[PBEsol+D3(BJ)] ordered BCl1.5I1.5 (P-6, No. 174), under 1.5 GPa pressure: calculated Eg (direct) = 2.571 eV
[PBEsol+SOC] MnSb4Se8 (R-3m, No. 166): net magnetic moment μ = 0.29 μB/atom
[r2SCAN] AlGeO5Y (Pbam, No. 55), (010) biaxial strain, ε = +3%: strain energy = 19.37 meV atom⁻¹, avg. in-plane stress (+ = tension) = 9.473 GPa
[r2SCAN] L12 LaSn3: volume = 27.6 Å³ per atom [observed: volume = 27.17 Å³/atom (diffraction)]
[HSEsol] CH7P7O4 (Pc), at 1.5 GPa (remark: doubtful): directional harmonic mean hole mass ⟨1/mh*⟩⁻¹ = 1.230 m0
[r2SCAN] Nb-W compound Nb3W (Immm, No. 71): volume = 17.4 Å³ per atom
[r2SCAN] SrRh6Sn3P (P-6m2): calculated Eg = 0.00 eV
[r2SCAN+D3(BJ)] TiPt2S6 (R-3), at 1.5 GPa: conduction-band effective mass = 1.21 m0
[PBEsol] AuBa4Li3Pd4Zn4 (R3m, No. 160): softest optical mode frequency at q = 0 (negative if unstable) = 50.12 cm-1
[HSE06] C11b Cr2Al (I4/mmm): volume = 12.2 Å³ per atom
[PBEsol] gadolinium sulfide GdS2 (P21/c, No. 14): volume = 19.7 Å³ per atom
[r2SCAN] HfTi4C5 (R-3m), -1.5% uniaxial strain along [11-20]: mean density of states in a window of roughly ±0.2 eV centred on EF = 0.129 states/eV per atom, strain energy = 3.698 meV atom⁻¹, uniaxial stress (tension positive) = -7.291 GPa
[r2SCAN+rVV10] Mg-La-Ni-Pd compound Mg3La3NiPd2 (P-62m, No. 189): formation energy from the elements = -0.49 eV per atom
[rVV10] C22F14 (C2/m) (remark: without LO-TO splitting): maximum zone-center phonon frequency (no LO-TO splitting) = 2230 cm-1
[PET-OMAD-S+D3(BJ) (machine-learned potential)] C6H6BrN (P21/m), at 1.5 GPa: softest optical mode frequency at q = 0 (negative if unstable) = 18.59 cm-1
[HSE06] pyrite-type GeN2 (Pa-3), -0.5% biaxial strain in the (001) plane: calculated Eg (direct) = 4.490 eV
[PBEsol] manganese nitride MnN (I4/mmm, No. 139), +2% (001) biaxial strain, out-of-plane dimension fixed: mean density of states in a window of roughly ±0.4 eV centred on EF = 0.482 states/eV per atom, largest on-site spin moment = 3.032 μB, magnetocrystalline anisotropy per atom (positive favours an easy axis over an easy plane) = 0.009 meV atom⁻¹, K_MCA (> 0 for an easy axis) = 0.156 MJ/m³, element-resolved orbital moment for the most magnetic element = -0.003 μB, strain energy = 11.19 meV atom⁻¹ [observed: unstrained MnN (θ, tetragonally distorted rocksalt, I4/mmm): ordered moment = 3.3 μB (for Mn, 298 K, neutron powder diffraction)]
[LDA] Ni-Fe compound NiFe (Pm-3m, No. 221): volume = 10.6 Å³ per atom [observed: NiFe (P4/mmm): volume = 11.49 Å³/atom (diffraction)]
[r2SCAN] Ba-Zn compound BaZn2 (Imma, No. 74): Debye temperature (elastic) = 133.3 K
[HSE06] ordered Mg0.5Hg0.5Se (I-42d, No. 122): lattice parameter along the a axis = 6.044 Å, c-axis length = 12.19 Å, crystal density = 5.709 g/cm3, mean nearest-neighbor separation = 2.602 Å
[PBEsol] silver copper fluoride AgCuF6 (P312, No. 149): formation energy from the elements = -1.17 eV per atom
[HSE06] Re-Co compound ReCo3 (P63/mmc, No. 194): spin polarisation of the electronic states near the Fermi level = -32.65 %, largest on-site spin moment = 1.950 μB
[r2SCAN+SOC] Mo-Cu compound Mo4Cu3 (Fmmm, No. 69), keeping the Mo4Ag3 lattice: mean density of states in a window of roughly ±0.2 eV centred on EF = 0.785 states/eV per atom
[HSE06+D3(BJ)] C8H10N2 (P21/c), at 4 GPa: volume = 7.3 Å³ per atom [observed: C8H10N2 (P21/c) at ambient pressure: volume = 9.35 Å³/atom (295 K, diffraction)]
[r2SCAN] Ag-In compound Ag4In (R-3m, No. 166): volume = 18.6 Å³ per atom
[PBEsol] indium gallium arsenide InGa6As7 (R3m, No. 160): formation energy from the elements = -0.28 eV per atom
[MACE-MPA-0 (machine-learned potential)] CoFe3N4 (Pc): Hill shear modulus = 36.45 GPa, E_VRH = 95.52 GPa, ν (Hill average) = 0.310, polycrystalline P-wave velocity = 4.596 km/s, isotropic aggregate VS = 2.410 km/s, Debye temperature (elastic) = 381.0 K
[r2SCAN] ordered In0.5Ga0.5P0.5As0.5 (Pmm2, No. 25), (001) biaxial strain, ε = -0.8%: volume = 24.0 Å³ per atom
[HSE06] Li4RhAg3 (R-3m): volume = 14.5 Å³ per atom
[PBEsol] Mn-Sn compound Mn3Sn (Fm-3m, No. 225), -4.5% strain along the [001] axis, no transverse cell relaxation (remark: not the ground state; doubtful): net magnetic moment μ = 0.25 μB/atom
[MS0] Hf2CrMn3 (R-3m) (remark: doubtful): net magnetic moment μ = 0.52 μB/atom
[r2SCAN] TiNbMo14 (Cmmm), +3% uniaxial strain along [001], other dimensions held: mean nearest-neighbor separation = 2.736 Å, shortest Ti–X distance (X in the first shell) = 2.742 Å, largest Ti–ligand distance in the first coordination shell = 2.830 Å